Simulation summary

## V$_2$Pd (Fmmm)
r2SCAN results
volume: 13.7 Å³ per atom

## Ti$_5$Si (Cmmm)
LDA results
remark: doubtful: it relaxed to a cell whose proportions differ from the given one's by over 8%
volume: 15.1 Å³ per atom

## AgAl (Pnma)
PET-OMat-S (machine-learned potential) results
volume: 17.5 Å³ per atom
experimental value: AgAl (R-3m): volume 17.18 Å³/atom (diffraction)

## BC8 Si, biaxially strained by -2.4% in the (001) plane
HSE06 results
volume: 17.4 Å³ per atom
experimental value: unstrained Si (Ia-3): volume 18.26 Å³/atom (diffraction)

## Li$_3$P (Pm-3n)
PET-OMAD-S+D3(BJ) (machine-learned potential) results
volume: 12.1 Å³ per atom
experimental value: Li3P (P63/mmc): volume 14.63 Å³/atom (167 K, diffraction)

## Ga$_2$PSb (R3m)
LDA results
volume: 23.6 Å³ per atom

## MnAl (Pm-3m), biaxially strained by +1% in the (111) plane
PBEsol results
volume: 12.5 Å³ per atom

## Ti$_3$Ru (Immm)
r2SCAN results
volume: 15.7 Å³ per atom

## alpha-Li$_2$O, biaxially strained by -4.5% in the (110) plane
PBEsol results
volume: 7.5 Å³ per atom
experimental value: unstrained Li2O (Fm-3m): volume 8.23 Å³/atom (diffraction)

## KLaSi$_2$O$_6$ (Fm-3m)
r2SCAN results
volume: 9.8 Å³ per atom

## Rb$_2$SnCd$_2$Te$_4$ (C2/m)
PBEsol results
volume: 35.2 Å³ per atom

## HfO$_2$ (P4$_2$/nmc), +4.5% uniaxial strain parallel to [001]
LDA results
volume: 10.9 Å³ per atom
experimental value: unstrained HfO2 (P21/c): volume 11.53 Å³/atom (diffraction)

## Ga (R-3m), at 3 GPa
HSE06 results
volume: 21.0 Å³ per atom
experimental value: Ga (Cmcm) at ambient pressure: volume 18.68 Å³/atom (257 K, diffraction)

## BaPtAu$_4$ (Cmmm), under 1 GPa
r2SCAN results
volume: 21.3 Å³ per atom

## Sc5Co4Fe (P4/mmm)
PBEsol results
volume: 14.5 Å³ per atom

## CoAu2CuSn2 (Immm), -1.5% uniaxial strain along [100]
HSE06 results
remark: not the ground state; doubtful
volume: 18.3 Å³ per atom

## Hg$_4$ZnS$_5$ (I-4m2)
vdW-DF-cx results
volume: 24.0 Å³ per atom

## LaLiZn2Al (Imm2)
r2SCAN+D3(BJ) results
volume: 19.8 Å³ per atom

## Mg$_3$ZnO$_4$ (P4/mmm), -3% uniaxial strain parallel to [100]
TM results
volume: 9.3 Å³ per atom

## La$_2$Fe$_2$Si$_2$C (C2/m)
r2SCAN+rVV10 results
volume: 17.6 Å³ per atom

## TeO$_3$ (Pnna)
r2SCAN results
volume: 12.9 Å³ per atom
experimental value: TeO3 (R-3c): volume 11.27 Å³/atom (diffraction)

## Li$_3$As (Fm-3m)
PBEsol results
volume: 14.0 Å³ per atom
experimental value: Li3As (P63/mmc): volume 16.27 Å³/atom (diffraction)

## InZn$_3$GaSe$_6$ (R3m)
rVV10 results
volume: 25.1 Å³ per atom

## Bi2WO6 (Aea2), -1.5% uniaxial strain along [010]
PBEsol results
volume: 13.6 Å³ per atom
experimental value: unstrained Bi2WO6 (Pca21): volume 13.53 Å³/atom (296 K, diffraction)

## Si$_3$Ge$_2$Sn (P3m1)
r2SCAN+SOC results
volume: 23.2 Å³ per atom

## LaZn$_3$ (Pmmn)
PBEsol results
volume: 20.0 Å³ per atom

## HfSn$_3$S$_8$ (R-3m)
PBEsol results
volume: 23.0 Å³ per atom

## BeZn$_4$SSe$_4$ (R3m)
r2SCAN results
volume: 21.0 Å³ per atom

## delta-Al$_3$Ni$_2$
PBEsol results
volume: 13.5 Å³ per atom

## WZrTi$_2$N$_4$ (Pmm2)
PBEsol results
volume: 10.0 Å³ per atom

## Ni$_5$Al (Cmmm)
EAM (force field) results
volume: 11.6 Å³ per atom

## K$_2$AuBr$_2$Cl$_2$ (Cmmm)
optB86b-vdW results
volume: 30.4 Å³ per atom